First-principles data

compound; symmetry; case; functional; remark; result; experiment
CdAs2 (cadmium diarsenide); I4_122; -; r²SCAN+rVV10; -; "density 5.83 g/cm³; energy above competing phases -25 meV/atom; cohesive energy 2.62 eV/atom"; density = 5.8 g/cm³ (directly measured)
NiIr7Si8; Pm; -; r2SCAN meta-GGA; -; "density 12.11 g/cm³; energy above competing phases -1 meV/atom; cohesive energy 6.45 eV/atom; states at Fermi level 0.33 per eV per atom"; -
ReTcB4; Pmmn; spin-orbit: if heavy; the Boltzmann equation for a metal (on r²SCAN's electron-phonon coupling, with PBEsol's spin-orbit correction); -; "phonon-limited resistivity at 300 K in r2SCAN, with any correction for spin-orbit coupling 7.16 μΩ cm; phonon-limited resistivity at 300 K along the best direction in r2SCAN, with any correction for spin-orbit coupling 3.48 μΩ cm; ratio of the highest to the lowest resistivity by direction in r2SCAN, with any correction for spin-orbit coupling 4.78; mean free path of electrons at 300 K in r2SCAN, with any correction for spin-orbit coupling 16.6 nm; Drude lifetime of the electrons at 300 K in r2SCAN, with any correction for spin-orbit coupling 22.2 fs; resistivity at 300 K of a square wire 8 nm wide in r2SCAN, with any correction for spin-orbit coupling 7.0 μΩ cm"; -
HgGa2SiAs4; I-42m; temperature: 300, grain: 50; HSE06 hybrid DFT; -; "lattice thermal conductivity in its best direction at 300 K by the Boltzmann equation in HSE06 8.75 W/(m K); mean lattice thermal conductivity with one isotope of each element at 300 K by the Boltzmann equation in HSE06 8.43 W/(m K); share of the heat-carrying phonons' scattering that is by four-phonon collisions at 300 K by the Boltzmann equation in HSE06 14.9 %; free path beyond which half of the heat is carried at 300 K by the Boltzmann equation in HSE06 130.8 nm; lattice thermal conductivity along a at 300 K by the Boltzmann equation in HSE06 8.75 W/(m K); lattice thermal conductivity along b at 300 K by the Boltzmann equation in HSE06 8.75 W/(m K)"; -
Tl3VO4; Imm2; -; r²SCAN+rVV10; -; bulk modulus 34 GPa; -
Pb2Hf7O16; R-3; -; r²SCAN, of the electrons alone, at long wavelengths; -; "birefringence 0.037; refractive index 2.210"; -
rhombohedral moly disulfide; -; -; HSE06+D3; -; energy of formation -0.97 eV per atom; MoS2 (P63/mmc): formation enthalpy = -65.8 kcal/mol (298 K)
ScMn3Co8Si4; Pm-3m; -; r2SCAN meta-GGA; -; volume 11.2 Å³ per atom; -
SrFe2O4; P2_1; -; r²SCAN+U; -; net moment 0.00 μB per atom; -
Tl2Nb2O7; I2_12_12_1; -; SCAN; -; volume 13.8 Å³ per atom; -
Cr3Ga; Fm-3m; (331)-oriented surface; r2SCAN meta-GGA; -; work function 4.34 eV; -
PdBe2; Fd-3m; -; DFT-LDA; -; volume 9.6 Å³ per atom; -
CaZr(AsO4)2; I-4m2; -; DD-r²SCANH with spin-orbit coupling; -; excess of the least direct gap over the band gap by DD-r2SCANH 0.00 eV; -
HfTaO3N; P21; -; HSE06 hybrid DFT; -; static permittivity 19.5; -
HgGe5Si2SbAs; Imm2; (001)-oriented surface; r2SCAN meta-GGA; -; surface energy 0.11 J/m²; -
AgBSe2; Pna2_1; temperature: 900, bands: hse06, carriers: electrons, doping: 19; AMSET without the carriers' screening of phonons (r²SCAN's bands fitted to HSE06's, with spin-orbit coupling); -; "rate at which polar phonons scatter electrons in the pure crystal at 900 K 129.5 per ps; Seebeck coefficient with 10¹⁹ electrons per cm³ at 900 K by AMSET -394 μV/K"; -
C15 PrOs2; -; -; r2SCAN meta-GGA; -; volume 19.0 Å³ per atom; volume = 18.75 Å³/atom (diffraction)
Ba13La2Ti16O48; R3m; (01-12) surface; r2SCAN meta-GGA; may be polar; surface energy 1.01 J/m²; -
SrPtO3; Cmcm; -; r2SCAN meta-GGA; -; "density 8.82 g/cm³; energy above competing phases -8 meV/atom; cohesive energy 4.92 eV/atom"; -
LiZn3; Pnma; -; r²SCAN, quasi-harmonic to first order; -; "mean linear thermal expansion at 300 K by r2SCAN 28.8 10⁻⁶/K; mean Grüneisen parameter at 300 K by r2SCAN 1.98; thermal pressure coefficient at 300 K by r2SCAN 5.40 MPa/K"; -
ZrBr2 (zirconium(II) bromide); P6_3/mmc; temperature: 300; r²SCAN+D4; -; lattice thermal conductivity along c at 300 K by the Boltzmann equation in r2SCAN 0.95 W/(m K); -
SbAsTe2Se; P3m1; -; r²SCAN+rVV10; -; volume 29.0 Å³ per atom; -
K4Pd; Cmcm; -; r²SCAN+rVV10; -; "spin polarisation of the current, negative for the minority spin 0.00 %; root-mean-square Fermi velocity 5.97 10⁵ m/s; lowest plasma frequency of any direction 2.29 eV; resistivity times mean free path 33.9 10⁻¹⁶ Ω m²; resistivity times mean free path, along the best axis 24.1 10⁻¹⁶ Ω m²; resistivity times mean free path, along the worst axis 56.7 10⁻¹⁶ Ω m²"; -
Pd2Cu2H3; Cmmm; -; DFT (PBEsol); -; volume 8.6 Å³ per atom; -